Computed values

When CaGe₂PdPt (I4̄m2) is calculated with PBEsol, the cell parameter a is 4.291 angstrom and the c is 10.06 angstrom.
When ordered Ga₀.₃₇₅Al₀.₆₂₅As (Pmm2) is calculated with r²SCAN, the cell parameter a is 4.016 angstrom, the cell parameter along the b axis is 8.026 angstrom and the c is 11.34 angstrom.
We ran r²SCAN on Al₂₇Ir₈Ta (R3m) (widely separated impurity pair) and found that its cell parameter a is 12.85 angstrom, its c is 23.57 angstrom and its minimum Ta–Ta separation is 7.421 angstrom.
When In-site Pb (site 1 of 2) in AlInN₃Sc (P3m1) (sublattice concentration 1/6) is calculated with r²SCAN, the cell parameter a is 3.402 angstrom, the c is 16.32 angstrom, the average of the 4 shortest interatomic distances from the doping site is 2.267 angstrom and the volume change per atom is 1.232 %.
We ran r²SCAN on Mo-site W in CoGaMo (F4̄3m) (sublattice concentration 1/8) and found that its cell parameter a is 5.582 angstrom, its average of the 4 shortest interatomic distances from the doping site is 2.417 angstrom and its volume change per atom is 0.036 %.
When Fe substituting for Ge in Ti2GeO6 (C2/c) (1 in 4) is calculated with PBEsol, the cell parameter a is 11.63 angstrom, the cell parameter along the b axis is 12.39 angstrom, the c is 5.892 angstrom, the average of the 4 shortest interatomic distances from the doping site is 1.747 angstrom and the volume change per atom is 1.738 %.
When Fe₄NbTi (P3̄m1) is calculated with PBEsol (remark: doubtful), the cell parameter a is 4.667 angstrom, the c is 7.698 angstrom, the ρ is 8.329 g/cc, the mean nearest-neighbour (NN) spacing is 2.438 angstrom and the minimum interatomic distance is 2.277 angstrom.
When Ge-site As (site 2 of 3) in ordered Ge₁.₅Si₁.₅C₄ (R3m) (with 16.7% arsenic) is calculated with r²SCAN, the cell parameter a is 3.088 angstrom, the c is 53.23 angstrom, the average of the 4 shortest interatomic distances from the doping site is 1.971 angstrom and the volume change per atom is 0.197 %.
We ran r²SCAN on a nanosheet of ReS₄W and found that its cell parameter a is 6.452 angstrom, its cell parameter along the b axis is 6.458 angstrom and its vertical distance between the top and bottom atoms is 3.538 angstrom.
When As₅Ga₆Sb (Pmm2) is calculated with r²SCAN, the cell parameter a is 4.061 angstrom, the cell parameter along the b axis is 12.21 angstrom and the c is 5.733 angstrom.
When ordered Sn₀.₂₅Ge₀.₇₅ (I4̄2d) is calculated with r²SCAN, the cell parameter a is 5.914 angstrom and the c is 11.74 angstrom.
We ran PBEsol on 15R-zinc sulphide and found that its cell parameter a is 3.787 angstrom and its c is 46.47 angstrom. As measured, it has a = 3.822, c = 46.79 Å (SiC-type polytype, c = 46.79 A).
We ran r²SCAN on CrGeO₄ (I4₁md) and found that its cell parameter a is 6.210 angstrom, its c is 5.827 angstrom, its ρ is 5.575 g/cc, its mean nearest-neighbour (NN) spacing is 1.876 angstrom and its mean nearest-neighbour (NN) distance of chromium for a coordination number of 6 is 1.905 angstrom.
When Pd3Cu2Sb (P2/m) is calculated with PBEsol, the cell parameter a is 3.971 angstrom, the cell parameter along the b axis is 3.756 angstrom, the c is 6.163 angstrom, the ρ is 10.84 g/cc, the mean nearest-neighbour (NN) spacing is 2.648 angstrom and the mean nearest-neighbour (NN) distance of copper for a coordination number of 12 is 2.725 angstrom.
We ran HSE06 on Nb2Ir2GaBi (I-42d) and found that its cell parameter a is 6.145 angstrom, its c is 12.26 angstrom, its ρ is 12.18 g/cc, its mean nearest-neighbour (NN) spacing is 2.596 angstrom and its mean nearest-neighbour (NN) distance of bismuth for a coordination number of 4 is 2.706 angstrom.
We ran PBEsol on In5Sn2Bi4 (P2/m) and found that its cell parameter a is 8.345 angstrom, its cell parameter along the b axis is 3.356 angstrom and its c is 10.97 angstrom.
When CuF₆LiSr (P312) is calculated with HSE06, the cell parameter a is 5.148 angstrom and the c is 5.204 angstrom.
We ran r²SCAN on Y-site Ba in AgSe₂Y (P4̄2₁m) (with 25% barium) and found that its cell parameter a is 6.968 angstrom, its c is 4.365 angstrom, its average of the 6 shortest interatomic distances from the doping site is 3.149 angstrom and its volume change per atom is 7.713 %.
We ran r²SCAN on digallium pentatelluride (I4/m) and found that its cell parameter a is 8.147 angstrom and its c is 6.921 angstrom. In experiments on Ga2Te5 (I4/m), a = 7.913, c = 6.848 Å (X-ray diffraction).
We ran r²SCAN on Pt-site Au in L12 InPt₃ (Pm3̄m) (sublattice concentration 1/24) and found that its cell parameter a is 4.021 angstrom, its average of the 12 shortest interatomic distances from the doping site is 2.860 angstrom and its volume change per atom is 0.467 %.
When Sc-site Hf in Al₄ScTa (F4̄3m) (sublattice concentration 1/4) is calculated with r²SCAN, the cell parameter a is 7.340 angstrom, the average of the 16 shortest interatomic distances from the doping site is 3.065 angstrom and the volume change per atom is -0.415 %.
We ran r²SCAN on RuNi2Cu2Al5 (P4/mmm) and found that its cell parameter a is 2.955 angstrom, its c is 14.38 angstrom, its ρ is 6.353 g/cc, its mean nearest-neighbour (NN) spacing is 2.519 angstrom and its minimum interatomic distance is 2.492 angstrom.
We ran r²SCAN on Ag₅CaMg (I4̄m2) and found that its cell parameter a is 7.164 angstrom and its c is 5.396 angstrom.
We ran r2SCAN+rVV10 on carbon (R3̄m) and found that its cell parameter a is 2.455 angstrom and its c is 20.68 angstrom.
We ran r²SCAN on Rh-site Fe in PtRhV₆ (Pm3̄) (sublattice concentration 1/4) and found that its cell parameter a is 4.750 angstrom, its average of the 12 shortest interatomic distances from the doping site is 2.602 angstrom and its volume change per atom is -0.944 %.
We ran r²SCAN on LaNiRhSn₂ (P4/nmm) and found that its cell parameter a is 4.451 angstrom and its c is 10.53 angstrom.
We ran r2SCAN+D3(BJ) on Mo₂SSe₂Te (P6̄m2) and found that its cell parameter a is 3.321 angstrom and its c is 26.27 angstrom.
When Ti-site Sn (site 1 of 2) in InO₂Ti₄Zn (P6̄m2) (sublattice concentration 1/16) is calculated with r²SCAN, the cell parameter a is 3.050 angstrom, the c is 13.90 angstrom, the average of the 3 shortest interatomic distances from the doping site is 2.790 angstrom and the volume change per atom is 3.157 %.
We ran PBEsol on erbium stannate (Fd3̄m) and found that its cell parameter a is 10.35 angstrom. When it is measured, a = 10.35 Å (powder).
We ran r²SCAN on Ti-site Ta (site 5 of 5) in Si₈Ti₇V (Pmmm) (sublattice concentration 1/14) and found that its cell parameter a is 4.195 angstrom, its cell parameter along the b axis is 7.169 angstrom, its c is 7.579 angstrom, its average of the 12 shortest interatomic distances from the doping site is 2.766 angstrom and its volume change per atom is 0.602 %.
We ran r²SCAN on Ti-site W in LT-GePtTi (sublattice concentration 1/8) and found that its cell parameter a is 5.957 angstrom, its average of the 4 shortest interatomic distances from the doping site is 2.581 angstrom and its volume change per atom is 0.479 %.
When Ti-site Hf (site 2 of 3) in Al₂N₃Ti₅ (R3̄m) (sublattice concentration 1/20) is calculated with r²SCAN, the cell parameter a is 2.989 angstrom, the c is 48.35 angstrom, the average of the 3 shortest interatomic distances from the doping site is 2.170 angstrom and the volume change per atom is 1.080 %.